First-principles data

* Ru6MoW in P-6m2, no. 187: MACE-MPA-0 (machine-learned potential) lowest optical phonon at the zone centre (negative if imaginary) 99.16 cm⁻¹
* ZnSnTe2, two-dimensional crystal, both in-plane lattice constants changed by +3%: DFT (PBEsol) lowest optical phonon at the zone centre (negative if imaginary) 25.78 cm⁻¹
* Cs2S3 in Cmc21, no. 36, lattice fixed to that of Cs2Se3: DFT (PBEsol) lowest optical phonon at the zone centre (negative if imaginary) 25.93 cm⁻¹, mean electronic relative permittivity 3.748, long-wavelength refractive index (mean over directions) 1.936
* B3P2As in I-4m2, no. 119, -0.5% uniaxial deformation along [100]: DFT (r2SCAN) lowest optical phonon at the zone centre (negative if imaginary) 220.7 cm⁻¹
* InN in F-43m, no. 216, -2% uniaxial deformation along [111]: PET-OMat-S (machine-learned potential) lowest optical phonon at the zone centre (negative if imaginary) 440.2 cm⁻¹
* GaInN2 in P-4m2, no. 115, +1.5% uniaxial deformation along [001]: SevenNet-l3i5 (machine-learned potential) lowest optical phonon at the zone centre (negative if imaginary) 144.8 cm⁻¹
* ZnSiN2 in R3m, no. 160, -2.4% biaxial strain parallel to (0001), zero out-of-plane strain: DFT (PBEsol) lowest optical phonon at the zone centre (negative if imaginary) 156.7 cm⁻¹
* Ge3Si in P-4m2, no. 115, -2% equibiaxial strain in (100): Tersoff (force field) lowest optical phonon at the zone centre (negative if imaginary) 166.2 cm⁻¹
* WMoO5 in I4mm, no. 107: PET-OMat-S (machine-learned potential) lowest optical phonon at the zone centre (negative if imaginary) -36.17 cm⁻¹
* Tl2As2HfS6 in P-3, no. 147: DFT (PBE) lowest optical phonon at the zone centre (negative if imaginary) 30.73 cm⁻¹, mean electronic relative permittivity 8.021, long-wavelength refractive index (mean over directions) 2.832
* cubic TiPbO3 in Pm-3m, no. 221, under 6 GPa pressure: DFT (PBE) lowest optical phonon at the zone centre (negative if imaginary) -142.6 cm⁻¹, mean electronic relative permittivity 8.475, long-wavelength refractive index (mean over directions) 2.911, birefringence (extraordinary less ordinary index) 0.000; vs experiment: TiPbO3 (P4mm) at ambient pressure: electronic permittivity = 7 (300 K), refractive index = 2.668 (ceramic, at 633 nm, 300 K, ellipsometry)
* MoRu6Si6 in P6/mmm, no. 191: PET-OMat-S (machine-learned potential) lowest optical phonon at the zone centre (negative if imaginary) -162.0 cm⁻¹